Calculated properties

[BEEF-vdW] monoclinic Pt2NbTa (C2/m), +1.6% biaxial strain in the (001) plane: atomic volume = 16.9 Å3/atom
[HSE] monoclinic Cu2Pd (C2/m), -1.2% uniaxial strain along [100]: atomic volume = 13.0 Å3/atom
[r²SCAN] Ga3B2Bi5 (I-4m2): atomic volume = 27.3 Å3/atom
[vdW-DF2] trigonal Ag2SrSe2 (P-3m1): atomic volume = 27.8 Å3/atom
[r²SCAN+D3(BJ)] rhombohedral CdRh3Ca2 (R-3m): atomic volume = 18.6 Å3/atom
[PET-MAD-S 1.6 (machine-learned potential)] trigonal Al2AsSb (P3m1): atomic volume = 26.2 Å3/atom
[r²SCAN] orthorhombic CuAg5 (Pmmm): atomic volume = 16.4 Å3/atom
[r²SCAN+SOC] orthorhombic titanium (Fddd): atomic volume = 17.2 Å3/atom; vs experimental value: Ti (P63/mmc): volume 17.64 Å³/atom (diffraction)
[N12] monoclinic PbSnCu4Te6 (Cm): atomic volume = 28.9 Å3/atom
[SevenNet-0 (machine-learned potential)] orthorhombic BiSbO3 (Pna21): atomic volume = 18.4 Å3/atom
[GGA-PBEsol] Ba2HfPtO6 (Fm-3m): atomic volume = 13.5 Å3/atom
[HSE] YSc2In3Te4S2 (C2): atomic volume = 29.5 Å3/atom
[GGA-PBEsol] cubic AlNi2 (Fd-3m): atomic volume = 11.8 Å3/atom
[r²SCAN] orthorhombic ThCd2S4 (Cmmm): atomic volume = 24.4 Å3/atom
[GGA-PBEsol] SrCr2Sb2 (P-3m1): atomic volume = 26.7 Å3/atom
[SOGGA] monoclinic Cu2Te2S (C2/m), -1.5% biaxial strain in the (001) plane: atomic volume = 21.3 Å3/atom
[GGA-PBEsol] orthorhombic strontium trisulfide (Aea2): atomic volume = 23.9 Å3/atom
[LDA] Hf2CN (Pnnm): atomic volume = 11.6 Å3/atom
[r²SCAN+D3(BJ)-ATM] tetragonal zinc germanate (I-42m): atomic volume = 13.0 Å3/atom; vs experimental value: Zn2GeO4 (R-3): volume 13.41 Å³/atom (diffraction)
[HSE] cubic PtPdSi (F-43m): atomic volume = 15.2 Å3/atom
[HSE] monoclinic ZnGe2O5 (C2/c): atomic volume = 11.3 Å3/atom
[TPSS] orthorhombic Zr4CN (Cmmm), -2% biaxial strain in the (010) plane: atomic volume = 16.1 Å3/atom
[PET-OMat-S+D3(BJ) (machine-learned potential)] Hf3ZrS8 (P-3m1): atomic volume = 21.6 Å3/atom
[r²SCAN] rhombohedral RuLaSr2O6 (R-3) (remark: not the ground state): atomic volume = 14.8 Å3/atom
[PET-OMat-S+D3(BJ) (machine-learned potential)] alpha-Al4SiC4, +1% uniaxial strain along [1-100]: atomic volume = 11.2 Å3/atom; vs experimental value: unstrained Al4SiC4 (P63mc): volume 11.20 Å³/atom (298 K, diffraction)
[r²SCAN] hexagonal TlLaO3 (P63/mmc): atomic volume = 16.5 Å3/atom
[GGA-PBEsol] orthorhombic Au2AgPSe4 (I222), at 1.5 GPa: atomic volume = 21.9 Å3/atom
[GGA-PBEsol] rhombohedral BiCa2IO6 (R3): atomic volume = 15.3 Å3/atom
[r²SCAN] orthorhombic indium titanate (Cmcm): atomic volume = 13.3 Å3/atom
[r²SCAN+SOC] hexagonal iridium diboride (P63/mmc): atomic volume = 9.5 Å3/atom
[GGA-PBEsol] Zr2Fe2Ga (C2/m): atomic volume = 15.6 Å3/atom
[r²SCAN+D3(BJ)-ATM] orthorhombic CuIrHf (Cmcm): atomic volume = 16.0 Å3/atom